orthorhombic O2SrZn (space group Pnma) by r2SCAN, of the electrons alone, at long wavelengths → index of refraction 1.970, birefringence magnitude 0.049
orthorhombic AuNaTe (space group Cmcm) by r2SCAN, of the electrons alone, at long wavelengths → index of refraction 2.509, birefringence magnitude 0.580
CsWF7 (space group R3) by r2SCAN, of the electrons alone, at long wavelengths → index of refraction 1.497, birefringence magnitude 0.021
tetragonal Cs2Mg3O16W4 (space group I-42d) by r2SCAN, of the electrons alone, at long wavelengths → index of refraction 1.595, birefringence magnitude 0.028
trigonal Pd2S3Tl (space group P-3m1) by r2SCAN, of the electrons alone, at long wavelengths → index of refraction 4.010, birefringence magnitude 0.263
rhombohedral H2Na2O (space group R3m) by r2SCAN, of the electrons alone, at long wavelengths → index of refraction 1.532, birefringence magnitude 0.044
monoclinic AsCa2O6Sc (space group P21/c) by r2SCAN, of the electrons alone, at long wavelengths → index of refraction 2.003, birefringence magnitude 0.007
monoclinic La3NOS2 (space group C2/m) by r2SCAN, of the electrons alone, at long wavelengths → index of refraction 2.365, birefringence magnitude 0.041
orthorhombic DyLiO6Ti2 (space group Pmn21) by r2SCAN, of the electrons alone, at long wavelengths → index of refraction 2.294, birefringence magnitude 0.147
cubic Br6Cs2CuLu (space group Fm-3m) by r2SCAN, of the electrons alone → index of refraction 1.912, birefringence magnitude 0.000
monoclinic As3Bi2K3O12 (space group C2/c) by r2SCAN, of the electrons alone, at long wavelengths → index of refraction 1.861, birefringence magnitude 0.045
monoclinic KO4RbW (space group C2/m) by r2SCAN, of the electrons alone, at long wavelengths → index of refraction 1.593, birefringence magnitude 0.014
orthorhombic Li3S4Sb (space group Pmn21) by r2SCAN, of the electrons alone, at long wavelengths → index of refraction 2.031, birefringence magnitude 0.043
cubic perovskite Cl3CsMg by r2SCAN, of the electrons alone, at long wavelengths → index of refraction 1.690, birefringence magnitude 0.000
monoclinic CCaO3 (space group P21) by r2SCAN, of the electrons alone, at long wavelengths → index of refraction 1.638, birefringence magnitude 0.179; vs experiment: CCaO3 (calcite): refractive index = 1.658 (at 589 nm, one index of a birefringent crystal); CCaO3 (calcite, R-3c): size of the birefringence = 0.17 (single crystal, visible light)
monoclinic Ca2N3NaSi (space group C2/m) by r2SCAN, of the electrons alone, at long wavelengths → index of refraction 2.151, birefringence magnitude 0.090
rhombohedral NaPPb (space group R3m) by r2SCAN, of the electrons alone, at long wavelengths → index of refraction 3.221, birefringence magnitude 0.733
zinc-blende AlP (space group F-43m) by r2SCAN, of the electrons alone, at long wavelengths → index of refraction 2.707, birefringence magnitude 0.000; vs experiment: refractive index = 3.1 (sphalerite, 298 K, far infrared, below TO phonon (static))
Ra2YPaO6 (space group Fm-3m) by r2SCAN, of the electrons alone, at long wavelengths → index of refraction 2.020, birefringence magnitude 0.000
monoclinic MoO3 (space group Pc) by r2SCAN, of the electrons alone → index of refraction 2.290, birefringence magnitude 0.254; vs experiment: MoO3 (Pnma): refractive index = 2.3
perovskite F3KMg by r2SCAN, of the electrons alone, at long wavelengths → index of refraction 1.423, birefringence magnitude 0.000; vs experiment: refractive index = 1.404 (powder, at 589 nm, grain immersion)
cubic perovskite CaF3Rb by r2SCAN, of the electrons alone, at long wavelengths → index of refraction 1.442, birefringence magnitude 0.000
PbBeGeO4 (space group I-4) by r2SCAN, of the electrons alone, at long wavelengths → index of refraction 1.980, birefringence magnitude 0.036
monoclinic AsCo2P3 (space group P21) by r2SCAN, of the electrons alone, at long wavelengths → index of refraction 4.721, birefringence magnitude 0.191
hexagonal AgLa3S7Si (space group P63) by r2SCAN, of the electrons alone, at long wavelengths → index of refraction 2.550, birefringence magnitude 0.012
NaH (space group F-43m) by r2SCAN, of the electrons alone, at long wavelengths → index of refraction 1.604, birefringence magnitude 0.000; vs experiment: NaH (Fm-3m): refractive index = 1.47 (at 589 nm, 298 K)
Li4Sr3Ge2N6 (space group C2/m) by r2SCAN, of the electrons alone, at long wavelengths → index of refraction 2.237, birefringence magnitude 0.109
Na2ZrCl6 (space group P21/c) by r2SCAN, of the electrons alone, at long wavelengths → index of refraction 1.704, birefringence magnitude 0.011
α-CaO3Si (space group C2/c) by r2SCAN, of the electrons alone, at long wavelengths → index of refraction 1.648, birefringence magnitude 0.039; vs experiment: CaO3Si (wollastonite, P-1): refractive index = 1.61 (at 589 nm, anisotropic crystal); CaO3Si (wollastonite, triclinic, P-1): size of the birefringence = 0.014 (at 589 nm, natural mineral)
monoclinic CsF6LuRb2 (space group Pc) by r2SCAN, of the electrons alone, at long wavelengths → index of refraction 1.441, birefringence magnitude 0.004
hexagonal AgCs6KO2 (space group P-6m2) by r2SCAN, of the electrons alone → index of refraction 3.049, birefringence magnitude 0.064
rhombohedral GaLaSe2 (space group R-3m) by r2SCAN, of the electrons alone, at long wavelengths → index of refraction 2.824, birefringence magnitude 0.003